Task: estimate the r2SCAN result for orthorhombic C4NiSc3 (Immm).
Answer: lattice constant a 3.444 Å, lattice constant b 4.354 Å, lattice constant c 11.85 Å, density 4.517 g/cm³, mean distance to the nearest neighbour 1.870 Å and shortest distance between two atoms 1.455 Å
Measurements on it find a = 3.411, b = 4.391, c = 11.923 Å (single crystal, single-crystal X-ray diffraction, on the paper's own axes).